{"formula": "Sc2ZnO4", "sg": "Fd-3m", "xc": "LDA", "computed VBM–CBM gap [eV]": 2.94}
{"formula": "MgGeO2", "sg": "Pm", "xc": "B3LYP", "computed VBM–CBM gap [eV]": 3.49}
{"formula": "B-type Sc2O3", "sg": "C2/m", "xc": "HSE03", "computed VBM–CBM gap [eV]": 5.00, "experiment": "Sc2O3 (Ia-3): band gap 6.3 eV"}
{"formula": "yttrium niobate", "sg": "P21/c", "xc": "GGA-PBEsol", "computed VBM–CBM gap [eV]": 1.95, "experiment": "YNbO4 (monoclinic fergusonite, C2/c): band gap 4.56 eV (powder, 300 K, diffuse reflectance)"}
{"formula": "Zn3Ga2GeO8", "sg": "Cm", "xc": "PBE0@PBE", "computed VBM–CBM gap [eV]": 3.39}
{"formula": "Al4ZnNi (100) surface", "sg": "I422", "case": "9.1 Å thick film", "xc": "GGA-PBEsol", "computed VBM–CBM gap [eV]": 0.00}
{"formula": "NbMoAs2", "sg": "Imm2", "case": "(100) surface, 8.3 Å film", "xc": "GGA-PBE", "computed VBM–CBM gap [eV]": 0.00}
{"formula": "LuTaO4", "sg": "P2/c", "xc": "GGA-PBE", "computed VBM–CBM gap [eV]": 4.36}
{"formula": "AlSb", "sg": "F-43m", "xc": "HSE", "computed VBM–CBM gap [eV]": 1.87, "experiment": "band gap 1.6 eV (300 K)"}
{"formula": "indium monosulfide", "sg": "C2/m", "case": "two-dimensional structure, 1-layer slab", "xc": "HSE06@PBE", "computed VBM–CBM gap [eV]": 2.74, "experiment": "bulk InS (β, orthorhombic, Pnnm): band gap 2.07 eV (indirect)"}
{"formula": "Ge2Si", "sg": "Pmn21", "xc": "HSE", "computed VBM–CBM gap [eV]": 1.06}
{"formula": "zincblende Sn0.5Ge0.5 (110) surface", "case": "H-terminated 4.4 Å slab", "xc": "r²SCAN", "computed VBM–CBM gap [eV]": 1.69}
{"formula": "chalcopyrite ZnGeP2", "sg": "I-42d", "case": "(110) surface, 3.9 Å film", "xc": "HSE06@PBE", "computed VBM–CBM gap [eV]": 2.04, "experiment": "bulk ZnGeP2 (I-42d): band gap 2.2 eV"}
{"formula": "Al2Ni (001) surface", "sg": "Immm", "case": "8.0 Å thick film", "xc": "PW91", "computed VBM–CBM gap [eV]": 0.00}
{"formula": "AlGa2As3", "sg": "P3m1", "xc": "HSE06@PBE", "computed VBM–CBM gap [eV]": 1.53}
{"formula": "TaNbO5", "sg": "Pmn21", "xc": "revTPSS", "computed VBM–CBM gap [eV]": 2.17}
{"formula": "WV4TaC6", "sg": "P-6", "xc": "AM05", "computed VBM–CBM gap [eV]": 0.00}
{"formula": "ReSTe (001) surface", "sg": "F-43m", "case": "5.0 Å thick film", "xc": "GGA-PBE", "computed VBM–CBM gap [eV]": 0.00}
{"formula": "ordered In0.8Al0.2P0.4As0.6 (100) surface", "sg": "I-4m2", "case": "8.4 Å thick film", "xc": "r2SCAN+D3(BJ)", "computed VBM–CBM gap [eV]": 1.43}
{"formula": "ordered Sc2Se0.5TeS1.5", "case": "two-dimensional structure", "xc": "r²SCAN", "remark": "doubtful: the gap is so narrow that the bands may be crossed or inverted", "computed VBM–CBM gap [eV]": 0.06}
{"formula": "Cd2CaSb2 (10-11) surface", "sg": "P-3m1", "case": "7.1 Å thick film", "xc": "PBE+D3(BJ)", "computed VBM–CBM gap [eV]": 0.83}
{"formula": "Cr3Nb2TaN6", "sg": "P31m", "xc": "r²SCAN", "computed VBM–CBM gap [eV]": 0.00}
{"formula": "B1 yttrium nitride", "xc": "HSE", "computed VBM–CBM gap [eV]": 1.08, "experiment": "band gap 1.5 eV"}
{"formula": "ordered SnGe1.5Si0.5N4", "sg": "Pm", "xc": "GGA-PBE", "computed VBM–CBM gap [eV]": 1.18}
{"formula": "rhombohedral molybdenum diselenide", "case": "two-dimensional structure, 4L", "xc": "HSE06@PBE", "remark": "doubtful: the step to a band edge, which was taken from another method's bands, may not hold here", "computed VBM–CBM gap [eV]": 1.40, "experiment": "MoSe2 (3-layer polytype, R3m): optical gap 1.4 eV (nanostructure, 2 layers, 4 K, photoluminescence)"}
{"formula": "Al2Si2O7", "case": "(001) surface slab, around 9 Å in thickness, indices relative to the ordered structure's axes, outermost Al exchanged for In", "xc": "GLLB-SC", "computed VBM–CBM gap [eV]": 4.73}
{"formula": "Al8YLa3", "sg": "P-4m2", "xc": "LDA", "computed VBM–CBM gap [eV]": 0.00}
{"formula": "Cu3Co (110) surface", "sg": "Fm-3m", "case": "6.1 Å thick film", "xc": "GGA-PBE", "computed VBM–CBM gap [eV]": 0.00}
{"formula": "IrRu", "sg": "C2/m", "xc": "revPBE", "computed VBM–CBM gap [eV]": 0.00}
{"formula": "ScGaN2", "sg": "P3m1", "case": "(11-20) surface, 6.8 Å film", "xc": "vdW-DF-C09", "computed VBM–CBM gap [eV]": 1.98}
{"formula": "WSTe", "sg": "P63mc", "case": "sheet, 3 layers", "xc": "r2SCAN+rVV10", "computed VBM–CBM gap [eV]": 0.00}
{"formula": "gallium selenide", "case": "two-dimensional structure", "xc": "HSE06+D3(BJ)", "computed VBM–CBM gap [eV]": 2.62}